Computed values

CdSr₂BaSb₂O in I4mm / PBEsol / cell volume per atom: 29.3 Å^3/atom
Al₂Nb₅W in P4̄m2 / HSE06 / enthalpy of formation: -0.20 eV/atom
Nb₂TaN₃ in R32 / r2SCAN / density: 10.45 g/cm³ / ⟨dNN⟩: 2.224 Å / unit-cell parameter a: 5.105 Å / length of lattice vector c: 8.638 Å / mean Nb-site bond distance (CN = 6): 2.232 Å
SnCaSr₂O in P4/mmm / MACE-MPA-0+D3(BJ) (machine-learned potential) / K0: 55 GPa
MgBa₂SeO₆ in Fm3̄m, (001)-plane biaxial strain: +2.4%, cell clamped out of plane / MACE-MPA-0 (machine-learned potential) / strain-induced change in total energy: 11.06 meV per atom / mean biaxial stress (tension positive): 5.157 GPa
C₅H₄N₂O₂ in P2₁/m, -3% [010] uniaxial strain / r2SCAN+D3(BJ) / cell volume per atom: 9.2 Å^3/atom; vs experimental value: unstrained C5H4N2O2 (P21/m): volume = 10.17 Å³/atom (293 K, diffraction)
Cd₃Rh₂ in P3̄m1 / PBEsol (remark: without LO-TO splitting) / highest optical phonon frequency at Γ: 217 cm⁻¹
Mn₂S₃ in R3̄c, (0001) plane strained biaxially by -1.5% / PBEsol / N(E) within ~0.2 eV of EF: 0.521 states/eV per atom / maximum local spin moment: 2.022 μB / strain-induced change in total energy: 3.802 meV per atom / mean biaxial stress (tension positive): -2.681 GPa
InAg₇ in Fm3̄m / N12-SX (remark: doubtful: the k-mesh, or the interpolation on it, may be too coarse) / N(E) within ~0.2 eV of EF: 0.136 states/eV per atom
Ag₂AuSe₂ in C2/m / r2SCAN-L / N(E) within ~0.2 eV of EF: 0.184 states/eV per atom
C₆H₁₆ClIN₂Zn in C2/c, at a pressure of 1 GPa / r2SCAN+D3(BJ) / longest Zn bond length in the first coordination shell: 2.211 Å / ΔV/V0: -7.194 %
CoMnGe in P6₃/mmc / MACE-MPA-0 (machine-learned potential) / cell volume per atom: 12.6 Å^3/atom
Fe₂CdO₄ in Imma, at the lattice parameters of MgFe₂O₄ / HSE06 / calculated lowest direct band-gap energy E_dir: 2.407 eV / GH: 60.29 GPa / VRH Young's modulus: 168.6 GPa / maximum local spin moment: 4.050 μB / polycrystalline Poisson's ratio ν (Hill average): 0.398 / aggregate compressional wave velocity VP: 7.378 km/s; vs experimental value: Fe2CdO4 (alloy, Fd-3m): smallest direct gap = 2.1 eV (film, 130 nm, optical absorption)
Ba2TiNbO6 in P4/mmm, +3.38% shear strain between [100] and [001] / r2SCAN+rVV10 / N(E) within ~0.2 eV of EF: 0.212 states/eV per atom
MnNi2 in C2/m / MEAM (force field) / K0: 179 GPa
CuCdO₂ in I4̄2d / r2SCAN / N(E) within ~0.2 eV of EF: 0.368 states/eV per atom / spin polarization near the Fermi level: -97.09 % / maximum local spin moment: 0.617 μB
Nb2MoRu in Fm-3m / PBEsol / K0: 250 GPa
IrGa in P63/mmc / PET-MAD-S 1.6 (machine-learned potential) (remark: doubtful: the cell is unstable against strain in DFT) / elastic constant C11: 178.5 GPa / elastic constant C12: 200.0 GPa / elastic constant C13: 143.8 GPa / elastic constant C33: 425.6 GPa / elastic constant C44: 129.8 GPa
Ni₂Co₂Ti₃ZrGe₄ in Pm, at a pressure of 4.5 GPa / HSE06 / calculated E_gap: 0.00 eV
InSe in I4/mmm, (110) plane strained biaxially by -2% / r2SCAN / unit-cell parameter a: 4.155 Å / length of lattice vector c: 11.28 Å / density: 6.614 g/cm³ / ⟨dNN⟩: 2.618 Å / minimum first-shell coordination distance d_min of In: 2.618 Å / longest In bond length in the first coordination shell: 2.993 Å; vs experimental value: unstrained InSe (phase not stated): density = 5.55 g/cm³
C₁₄H₈ClNO₂ in P2₁2₁2₁ / r2SCAN+D3(BJ) (remark: doubtful: two programs disagree under rVV10) / b: 7.393 Å; vs experimental value: a = 6.819, b = 7.706, c = 21.749 Å (294 K, diffraction, on the paper's own axes)
PbSi₆CGe₆ in R3m / MACE-MPA-0 (machine-learned potential) / lowest zone-centre optic mode frequency (negative when imaginary): 29.46 cm⁻¹
NbHf₄S₈Te₂ in P3m1, uniaxially strained by +2% along [112̄0], zero transverse strain / r2SCAN+rVV10 / calculated E_gap: 0.00 eV
CdSr₂GeN in P2₁/m / r2SCAN / N(E) within ~0.2 eV of EF: 0.451 states/eV per atom / GH: 27.70 GPa / VRH Young's modulus: 69.73 GPa / polycrystalline Poisson's ratio ν (Hill average): 0.259 / aggregate compressional wave velocity VP: 4.136 km/s / polycrystalline shear wave velocity: 2.360 km/s